Computed values

PdAuSb₂ in P3̄m1, trigonal, at p = 4 GPa by LDA => calculated band gap 0.00 eV
BaBiBS₄ in C2/m, monoclinic by HSE06 => calculated band gap 2.94 eV; vs experiment: band gap = 2.34 eV (experimental value quoted from Geng et al.)
Ti₃Si in Cmcm, orthorhombic by r2SCAN => calculated band gap 0.00 eV
Mg₆Te₅Se in C2/m, monoclinic, uniaxial strain ∥ [010]: -3.6% by HSE06 => calculated band gap 0.91 eV
Ag₅SnSb in P4/mmm, tetragonal by r2SCAN => calculated band gap 0.00 eV
Cd₅Zn₂Se₂Te₅ in R3m, rhombohedral, uniaxial strain ∥ [0001]: +0.8% by r2SCAN => calculated band gap 0.61 eV
GdBi₂O₄Cl in P4/mmm, tetragonal by TASK => calculated band gap 2.17 eV; vs experiment: band gap = 2.34 eV (powder, diffuse reflectance)
ordered W₀.₇₅Mo₀.₂₅Se₀.₅Te₁.₅ in P3m1, trigonal by HSE06 => calculated band gap 0.65 eV
CaCoIn₂ in Cmcm, orthorhombic, in the CaIrIn₂ lattice by optPBE-vdW => calculated band gap 0.00 eV
CH₄N₂Te in Pnma, orthorhombic by PBE0 => calculated band gap 4.30 eV
Sr₂BiTaO₆ in Amm2, orthorhombic by r2SCAN => calculated band gap 3.68 eV
trigonal barium disilicide in P3̄m1, trigonal, uniaxial strain ∥ [112̄0]: -1.6% by HSE06 => calculated band gap 0.00 eV; vs experiment: unstrained BaSi2 (phase not stated): band gap = 1.3 eV (indirect, approximate)
ordered In₀.₂Al₀.₈As₀.₂Sb₀.₈ in I4̄, tetragonal, at p = 1 GPa by HSE06 => calculated band gap 1.80 eV
MoMnAs in P-43m, +1.5% uniaxial strain along [110] by HSE06 => calculated band gap 0.00 eV
Hf₅In₂N₃ in R3̄m, rhombohedral by HSE06 => calculated band gap 0.00 eV
La2Au4AgSn3 in P-4m2 by HSE06 => calculated band gap 0.00 eV
Mn7Co in R-3m by HSE06 => calculated band gap 0.00 eV
Ba2YAuO6 in P4/mmm, P4/mmm order with 33% unlike pairs by HSE06 => calculated band gap 0.00 eV
Zn2SSe in P-4m2 by PBE0@PBE => calculated band gap 3.49 eV
ordered Hf₀.₂₅Zr₀.₅Ti₀.₂₅O₂ in C222, orthorhombic, biaxially strained by -3% in the (010) plane by DSH => calculated band gap 6.30 eV
PtCo₄Pd in P3m1, trigonal, in the FeCo₄Pd lattice by PBEsol => calculated band gap 0.00 eV
ordered InP₀.₅As₀.₂₅Sb₀.₂₅ in Pmm2, orthorhombic by HSE06 => calculated band gap 0.30 eV
hexagonal Sb₂Te in P3̄m1, trigonal by HSE06+D3(BJ) => calculated band gap 0.00 eV
RbAuF4 in P4/mmm, on the lattice of CsAuF4 by r2SCAN+rVV10 => calculated band gap 0.00 eV
ordered SnPbSe₀.₂₅S₀.₂₅Te₁.₅ in P1̄, triclinic by MS1 => calculated band gap 0.26 eV
Ca2MoO4 in I4/mmm by PBEsol+DMFT => calculated band gap 0.00 eV
SnGe₁₂Si in R3m, rhombohedral, at p = 8 GPa by HSE06 => calculated band gap 0.42 eV
In4Al2NAs5 in Pm by PBEsol => calculated band gap 0.00 eV
ordered BaZr₀.₅Ti₀.₅O₃ in P4/mmm, tetragonal by HSE06 => calculated band gap 3.25 eV; vs experiment: BaZr0.5Ti0.5O3 (alloy, Pm-3m): band gap = 3.3 eV (diffuse reflectance)
zirconium dodecaboride (ZrB₁₂) in Fm3̄m, cubic, +2.4% (111) biaxial strain, out-of-plane dimension fixed by OFR2 => calculated band gap 0.00 eV; vs experiment: unstrained ZrB12 (Fm-3m): band gap = 0 eV (a metal, no gap)
MgSc₂GeN₄ in I4̄2m, tetragonal, uniaxial strain ∥ [100]: -1.5% by r2SCAN => calculated band gap 3.16 eV
Au₂Bi₂O₂SSe in P4mm, tetragonal by revM11 => calculated band gap 4.98 eV